Calculated properties

With BEEF-vdW, we obtain for Cd₃Be₅Te₈ (cadmium beryllium telluride) in R3m a direction-averaged hole mass mh (harmonic mean) of 0.382 m₀. Calculations on RbCaCO₃F in P6̄m2 with DFT-r2SCAN yield a CBM effective mass of 0.57 m₀. With HISS, we obtain for CdSnO₂ (cadmium tin oxide) in Pmm2 (under an applied pressure of 8 GPa) (remark: doubtful) a direction-averaged hole mass mh (harmonic mean) of 0.500 m₀. With LMBJ, we obtain for Na₂SeS in P6₃mc (remark: doubtful) a direction-averaged hole mass mh (harmonic mean) of 1.421 m₀. Calculations on TiAsS₄ in P2/m with rev-vdW-DF2 yield a DOS within ~0.2 eV of EF of 0.468 states/eV per atom. With DFT-PBEsol, we obtain for NaRuBiSbO₆ in R3 a net magnetic moment μ of 0.10 μB per atom. In the lab, unstrained AgGaP2Se6 (P-31c) shows a volume of 23.44 Å³/atom (diffraction). Calculations on AgGaP₂Se₆ in P3̄1c (-1% isotropic strain within the (0001) plane) with HSE06+D3 yield a cell volume per atom of 23.6 A^3/atom. With DFT-PBEsol, we obtain for MoV₂N (molybdenum vanadium nitride) in P4/nmm an elastic tensor component C44 of 66.85 GPa, a νH of 0.330, a longitudinal wave velocity of the polycrystalline aggregate of 7.269 km/s, a vt (polycrystal) of 3.665 km/s and a ΘD (elastic) of 544.0 K. Calculations on CdPtSi (cadmium platinum silicide) in Pnma with MACE-MPA-0 (machine-learned potential) (remark: doubtful: it relaxed to a cell whose proportions differ from the given one's by over 8%; without LO-TO splitting) yield a highest phonon wavenumber at q = 0 (without LO–TO splitting) of 291 cm-1. Calculations on BaCeMn₂O₆ (barium cerium manganese oxide) in P4/mmm with DFT-PBEsol yield a calculated electronic band gap of 0.00 eV. Calculations on In7Te10 in R32 (at 1.5 GPa) with DFT-HSE06 yield a calculated electronic band gap of 1.76 eV. Calculations on Ba3IrO6 in C2/m (+2.4% biaxial strain in the (010) plane, other dimensions held) with vdW-DF-cx yield a largest local spin magnetic moment μ_spin of 1.462 μB. With PBEsol+DMFT, we obtain for WMo₂NbO₈ (tungsten molybdenum niobium oxide) in P2/m (at the lattice parameters of WMo₂VO₈) a calculated electronic band gap of 0.00 eV. Calculations on Zr₄C₃O in R3̄m with DFT-PBEsol yield a lowest ω_opt(Γ) (< 0 if imaginary) of 102.9 cm-1. With HSE06+D3, we obtain for C₆H₈O₄ in P1 (under an applied pressure of 1 GPa) (remark: doubtful) a CBM effective mass of 2.29 m₀. Calculations on NaSc₂AsO₆ in R3 with DFT-PBEsol (remark: without LO-TO splitting) yield a highest phonon wavenumber at q = 0 (without LO–TO splitting) of 701 cm-1. With AM05, we obtain for the Au-Cu-In-Sn compound AuCu₂InSn₄ in P3̄m1 (remark: doubtful: it includes the strain energy of another functional's geometry) a heat of formation of -0.05 eV per atom. Calculations on Al₂PSb in I4̄2d (ε_[100] = -2.4%, uniaxial) with M06-2X yield a calculated minimum vertical band gap of 3.754 eV. Calculations on In2Pb5 in R-3m with DFT-r2SCAN yield a calculated electronic band gap of 0.00 eV. With DFT-r2SCAN, we obtain for IrAlO₄ (iridium aluminum oxide) in Pmmm (ordered Pmmm structure with 0% unlike-atom pairs) a DOS within ~0.4 eV of EF of 0.392 states/eV per atom, a near-EF spin polarization of 9.90 %, a largest local spin magnetic moment μ_spin of 0.214 μB and a relative energy E_rel (reference: I41md ordering) of 124.9 meV atom⁻¹. Calculations on B2 nickel monoaluminide in Pm3̄m with DFT-PBEsol (remark: without LO-TO splitting) yield a highest phonon wavenumber at q = 0 (without LO–TO splitting) of 303 cm-1. Experiment gives unstrained Nb3Si (A15, Pm-3n) a band gap of 0 eV (a metal, no gap). Calculations on A15 Nb₃Si (-2.25% (001) biaxial strain, out-of-plane dimension fixed) with DFT-HSE06 yield a calculated electronic band gap of 0.00 eV. With DFT-r2SCAN, we obtain for Na2MnSnSe4 in I-4 a largest local spin magnetic moment μ_spin of 4.300 μB. Calculations on Rb2Zn2PAs in P3m1 with DFT-PBEsol yield a cell volume per atom of 29.1 A^3/atom.